Task: estimate the r2SCAN result for trigonal In₂Al₄P₃Sb₃ in P3m1, No. 156 (-2% (112̄0) biaxial strain).
Answer: lattice strain Δd/d0 of the (112̄0) planes 1.440 %

Task: estimate the HISS result for trigonal ZrTaSnS₆ in P3m1, No. 156 (1 GPa).
Answer: density of electronic states g(E) within roughly 0.2 eV on either side of the Fermi level 0.221 states/eV per atom

Q: What does HSE06 give for tetragonal TiHfNiAu in P4mm, No. 99?
A: The density of electronic states g(E) within roughly 0.2 eV on either side of the Fermi level is 0.480 states/eV per atom and the mean Fermi velocity ⟨vF⟩ is 4.267 10⁵ m/s.

Task: estimate the HSE06 result for rhombohedral FeRhF₆ in R3̄, No. 148 (remark: doubtful).
Answer: me* 1.27 m0

Q: What does DD-RSH-CAM give for tetragonal InPS₄ in I4̄, No. 82 (ε_[001] = +0.5%, uniaxial)?
A: The theoretical lowest direct bandgap is 4.152 eV.
As measured, unstrained InPS4 (I-4) has a band gap of 3.44 eV.

Q: What does HSE06 give for IrNiCu2 in P4mm?
A: The E_form is 0.15 eV per atom.

Task: estimate the PET-OMAD-S (machine-learned potential) result for rhombohedral MgInCu₃Ag in R3m, No. 160.
Answer: atomic volume 15.3 Å^3/atom

Task: estimate the r2SCAN result for rhombohedral Sc₂S₃ in R3̄c, No. 167 (-0.8% (112̄0) biaxial strain) (remark: without LO-TO splitting).
Answer: maximum zone-center phonon frequency (no LO-TO splitting) 353 1/cm

Q: What does r2SCAN give for cubic ZrO₂ in Fm3̄m, No. 225?
A: The atomic volume is 11.0 Å^3/atom.
As measured, it has a volume of 10.99 Å³/atom (diffraction).

Q: What does r2SCAN+D3(BJ)-ATM give for trigonal ordered K₁.₅Na₀.₅Mo₀.₅W₀.₅O₄ in P3m1, No. 156 (ε_[112̄0] = -0.5%, uniaxial)?
A: The atomic volume is 16.7 Å^3/atom.

Task: estimate the LDA result for orthorhombic TiTaW₂ in Pmmm, No. 47.
Answer: density of electronic states g(E) within roughly 0.2 eV on either side of the Fermi level 1.189 states/eV per atom and mean Fermi velocity ⟨vF⟩ 4.635 10⁵ m/s

Q: What does PBEsol give for rhombohedral YWN₃ in R3c, No. 161 (5 GPa)?
A: The min. optical phonon freq. at Γ (imag. as negative) is 112.2 1/cm, the direction-averaged optical dielectric constant is 13.67 and the zero-frequency electronic refractive index (directional average) is 3.698.